DFT (r2SCAN) run on W4Mo3N7 [P-6m2], P-6m2 order with 7% unlike pairs finished: atomic volume = 10.2 Å³/atom
DFT-PBEsol run on R-phase bismuth iron oxide, -1% [0001] uniaxial strain finished: average strain perpendicular to the loading direction = 0.182 %
DFT-PBEsol run on Ba3Zr2O7 [I4/mmm], +4.5% shear strain between [110] and [001] finished: average distance from each atom to its closest neighbor = 2.254 Å, shortest O nearest-neighbour distance = 2.086 Å, distance from O to its farthest first-shell neighbor = 2.120 Å
DFT (LDA) run on ZrHfSiO6 [P2], +4.5% [010] uniaxial strain finished: computed E_g = 4.37 eV
r²SCAN+SOC run on ThAu2 [P6/mmm], pressurized to 3 GPa finished: electronic DOS in a window of about ±0.2 eV centered on the Fermi energy = 0.526 states/eV per atom, ⟨v_F⟩ = 5.082 10⁵ m/s
rev-vdW-DF2 run on PbSnBr4 [C2/m], lattice parameters set to PbSnCl4 values finished: average distance from each atom to its closest neighbor = 2.948 Å, mean Br-site bond distance (CN = 3) = 2.963 Å
PBE+rVV10L run on Zr2SiAs [Pmn21] finished: atomic volume = 18.4 Å³/atom
HSE03 run on epsilon-bismuth sesquioxide [Pccn] finished: computed E_g = 3.04 eV [lab value: Bi2O3 (cubic): band gap 2.9 eV (300 K, approximate)]
DFT (LDA) run on K2PdF6 [Fm-3m] finished: electron effective mass = 1.53 m_0
rev-vdW-DF2 run on ordered GeSe0.75Te0.25 [Pm] finished: orientationally averaged effective hole mass (harmonic average) = 0.345 m_0
non-SCC DFTB (tight binding) run on w-BN [P63mc], +2% uniaxial strain along [11-20] finished: E_strained − E_unstrained = 5.044 meV atom⁻¹, longitudinal stress in uniaxial tension (+) or compression (−) = 12.29 GPa
DFT-PBE run on ScZr2V [Pmm2] finished: mass per unit volume = 5.457 g/cm^3, average distance from each atom to its closest neighbor = 3.012 Å, unit-cell parameter a = 3.267 Å, unit-cell parameter b = 4.821 Å, c lattice constant = 5.377 Å, mean Zr-site bond distance (CN = 12) = 3.111 Å
DFT-PBE run on 6H-carborundum finished: computed E_g = 2.03 eV [lab value: band gap 2.86 eV (6H, 298 K, indirect)]
r²SCANh run on wurtzite InN [P63mc] finished: computed E_g = 0.56 eV [lab value: band gap 0.7 eV (photoluminescence)]
r²SCAN0 run on MnZnCl2Br2 [C2/m] finished: computed E_g = 4.99 eV
DFT-PBEsol run on Sc2InAl3N6 [Cm] finished: orientationally averaged effective hole mass (harmonic average) = 0.884 m_0
DFT-PBE run on CoNi4Si10 [I4/mmm], +2% (001) biaxial strain finished: atomic volume = 13.4 Å³/atom
DFT-PBEsol run on ordered Ga0.5Al0.5P [R3m], -3.6% (0001) biaxial strain finished: strain along the (0001) plane normal = 1.952 %
PET-OMat-S (machine-learned potential) run on ordered In0.5Al0.5Sb [R3m] finished: ΔE_f = -0.11 eV per atom
DFT (LDA) run on anti-K2NiF4-type Ca4P2O, +2.25% (110) biaxial strain finished: unit-cell parameter a = 4.431 Å, c lattice constant = 15.06 Å, mass per unit volume = 2.678 g/cm^3, average distance from each atom to its closest neighbor = 2.516 Å, shortest O nearest-neighbour distance = 2.215 Å, distance from O to its farthest first-shell neighbor = 2.215 Å [lab value: unstrained Ca4P2O (I4/mmm): a = 4.497 Å]
MACE-MPA-0 (machine-learned potential) run on ZrVMn [Imma] finished: ΔE_f = -0.21 eV per atom
WC run on BCl3 (boron(III) chloride) [P63/m] finished: atomic volume = 24.4 Å³/atom [lab value: volume 26.21 Å³/atom (diffraction)]
HSE06@PBE run on CdTe (cadmium(II) telluride) [P6422] finished: computed E_g = 0.84 eV [lab value: CdTe (zincblende, F-43m): band gap 1.4 eV]
DFT (LDA) run on α-tin(II) oxide, +0.5% (001) biaxial strain finished: electronic DOS in a window of about ±0.2 eV centered on the Fermi energy = 0.046 states/eV per atom, E_strained − E_unstrained = 0.407 meV atom⁻¹, ⟨σ_∥⟩ (tension positive) = 0.937 GPa